Computed values

Measurements on Ga0.5In0.5As (alloy, F-43m) find a band gap of 0.72 eV (polycrystal, 300 K, direct, n = 5e16 to 2.5e18 cm-3, photoconductivity). We ran PBE0 on InGaAs2 [P3m1] (+0.8% equibiaxial strain in (0001)) and found that its calculated minimum vertical band gap is 0.369 eV.

Experiment gives LiF (Fm-3m) a band gap of 13.6 eV (direct, at zone centre). When B1 lithium fluoride is calculated with PBEsol, the calculated minimum vertical band gap is 8.911 eV.

We ran PBE on PbGe3S4 [Cm] and found that its calculated minimum vertical band gap is 1.112 eV.

In experiments on BN (hexagonal layered, P63/mmc), the smallest direct gap is 6.36 eV (film, 300 K, photocurrent excitation spectroscopy). We ran rev-vdW-DF2 on BN [P-6m2] (+0.8% biaxial strain in the (0001) plane) and found that its calculated minimum vertical band gap is 4.344 eV.

When Ge8SSe7 [Cm] is calculated with GLLB-SC, the calculated minimum vertical band gap is 1.557 eV.

We ran PBEsol on AlInGa4P4As2 [Cm] and found that its calculated minimum vertical band gap is 1.188 eV.

When Al3InP4 [P-43m] is calculated with r2SCAN+D3(BJ), the calculated minimum vertical band gap is 2.040 eV.

When GeC7 [P-43m] is calculated with PBE, the calculated minimum vertical band gap is 2.445 eV.

When B4N3P [Imm2] is calculated with PBE+D3(BJ), the calculated minimum vertical band gap is 1.238 eV.

We ran GW (G0W0 from PBE) on TaVO5 [Pm] (P = 5 GPa) and found that its calculated minimum vertical band gap is 2.592 eV.

When molybdenum sulfoselenide [C2/m] (-1% equibiaxial strain in (100)) is calculated with GFN1-xTB (tight binding) (remark: doubtful: it relaxed to a cell whose proportions differ from the given one's by over 8%), the calculated minimum vertical band gap is 1.374 eV.

As measured, unstrained SiC (3C, F-43m) has a smallest direct gap of 6.0 eV (298 K). We ran PBEsol on 4H-carborundum (+1% equibiaxial strain in (11-20)) and found that its calculated minimum vertical band gap is 3.142 eV.

We ran PBE0 on CuAgAl2Se4 [I-4] (+1% biaxial strain in the (001) plane) and found that its calculated minimum vertical band gap is 2.832 eV.

We ran PBEsol on Pb2PTaO6 [Amm2] and found that its calculated minimum vertical band gap is 1.716 eV.

We ran mBJ on caesium silver indium chloride double perovskite and found that its calculated minimum vertical band gap is 2.271 eV.

As measured, ZrTiO4 (alloy, Pbcn) has a band gap of 3.65 eV (diffuse reflectance at room temperature). We ran HSE06 on ZrTiO4 [P21/c] and found that its calculated minimum vertical band gap is 3.751 eV.